formula & space group & experimental value & method & volume per atom [Å3/atom] \\
\hline
stibiocolumbite (NbSbO$_{4}$) & - & volume 13.47 Å³/atom (diffraction) & r²SCAN+rVV10 & 13 \\
monoclinic tungsten diarsenide & C2/m & - & r²SCAN+rVV10 & 17 \\
K2P2S6 & Immm & - & r2SCAN & 27 \\
tetragonal Ti$_{3}$Mo$_{2}$Zn & P4/mmm & - & r2SCAN & 16 \\
hexagonal Ti$_{3}$C$_{2}$N & P6$_{3}$/mmc & - & r2SCAN & 10 \\
HfSeS2 & P21/m & - & r²SCAN+rVV10 & 22 \\
tetragonal KLiSiAs$_{2}$ & I$\bar{4}$m2 & - & r2SCAN & 22 \\
rhombohedral PdBO$_{2}$ & R$\bar{3}$m & - & r2SCAN & 8 \\
Ir2MnGa & Fm-3m & - & r2SCAN & 14 \\
tetragonal Li$_{4}$WO$_{5}$ & I4 & - & r²SCAN+U & 9 \\
hexagonal Sr$_{3}$HfBi$_{5}$ & P6$_{3}$/mcm & - & r²SCAN+rVV10 & 32 \\
orthorhombic Na$_{4}$Mg$_{4}$Bi$_{3}$Sb & Pmc2$_{1}$ & - & r²SCAN+rVV10 & 27 \\
tetragonal RbAc$_{2}$GaSb$_{2}$O$_{10}$ & P4/mmm & - & HSE06 & 15 \\
rhombohedral Cs$_{3}$Ag$_{3}$Sb$_{2}$ & R$\bar{3}$m & - & PBEsol & 36 \\
rhombohedral Ta$_{2}$BSe$_{2}$ & R$\bar{3}$m & - & r²SCAN+rVV10 & 18 \\
cubic ThRu$_{2}$Al & Fm$\bar{3}$m & - & r2SCAN & 18 \\
orthorhombic PtAu$_{2}$Al$_{6}$ & Immm & - & r2SCAN & 18 \\
cubic Zn$_{6}$SnO$_{8}$ & Fm$\bar{3}$m & - & r2SCAN & 11 \\
tetragonal bismuth cobaltate & P4mm & - & r²SCAN+U & 13 \\
monoclinic mercuric tellurite & P2$_{1}$ & - & r²SCAN+rVV10 & 16 \\
cubic LiIrIn$_{2}$ & Fm$\bar{3}$m & volume 16.88 Å³/atom (diffraction) & r2SCAN & 17 \\
NaY(CN2)2 & R-3m & - & r2SCAN & 14 \\
orthorhombic Na$_{2}$TiO$_{3}$ & Imm2 & - & HSE06 & 12 \\
Sr2Mg2Zn & Immm & - & r2SCAN & 32 \\